Calculated properties

Calculations on CsRbH2 in R-3m with r2SCAN+D3(BJ) (remark: doubtful) yield a hole effective mass (harmonic mean over directions) of 0.807 m0.
Calculations on Li2TaNbO6 in R-3 (+1% uniaxial strain along [1-100]) with PBEsol yield an average lateral strain of -0.217 %.
Calculations on Al₂PAs in P3m1, no. 156 (under biaxial strain of -1.5% in the (11-20) plane) with PBEsol (remark: without LO-TO splitting) yield a highest Γ-point phonon frequency of 466 cm^-1.
Calculations on ZnBi in Pbca, no. 61 (under biaxial strain of +0.8% in the (001) plane) with PBEsol yield a density of electronic states g(E) within roughly 0.4 eV on either side of the Fermi level of 0.155 states/eV per atom, a strain energy Es of 0.724 meV atom⁻¹ and a direction-averaged in-plane stress σip (positive for tension) of 0.599 GPa.
Calculations on β-Si3N4 in P63/m (started as P63/m) with HSE06@PBE yield a calculated direct band gap of 5.955 eV. When Si3N4 (γ, spinel, Fd-3m) is measured, the band gap is 5.05 eV.
With PBE0@PBE, we obtain for KMgSb in P4/nmm, no. 129 a calculated energy gap of 2.6 eV.
Calculations on antimony in Pm-3m, no. 221 (optimized from Pm-3m input geometry) with rev-vdW-DF2 yield an average volume per atom of 30 Å³/atom. When it is measured, the volume is 31.55 Å³/atom (diffraction).
With PBEsol, we obtain for CoPdSi2 in P21 (+2.4% uniaxial strain along [100]) a density of electronic states g(E) within roughly 0.2 eV on either side of the Fermi level of 0.423 states/eV per atom, a strain energy Es of 2.905 meV atom⁻¹ and a uniaxial stress σ (positive in tension) of 2.950 GPa.
Calculations on Pb₄Nb₂O₉ in P-3m1, no. 164 with r2SCAN yield an average volume per atom of 16 Å³/atom.
Calculations on SbGa₂AlP₄ in P-4m2, no. 115 with GFN1-xTB (tight binding) yield an average volume per atom of 23 Å³/atom.
Calculations on V2Si3C3Sn2 in P3m1 with WC yield a total magnetic moment per atom of 0.5 Bohr magnetons per atom.
With PET-OMAD-S (machine-learned potential), we obtain for silver sulfide bromide in R3, no. 146 an average volume per atom of 21 Å³/atom.
Calculations on KMnSO₄ in Pnma, no. 62 with PBE+U yield an average volume per atom of 17 Å³/atom.
Calculations on AgAlSeS in I212121 (-3% biaxial strain in the (001) plane) with PBEsol yield an average volume per atom of 22 Å³/atom.
Calculations on TiNbAlC in P-6m2, no. 187 (uniaxial [0001] strain of +3%) with RPBE yield a calculated energy gap of 0.0 eV.
Calculations on In₄Te₂SeS in P3m1, no. 156 with PBE+D3(BJ) (remark: doubtful: the gap is so narrow that the bands may be inverted) yield a conduction-band effective mass of 0.06 m0.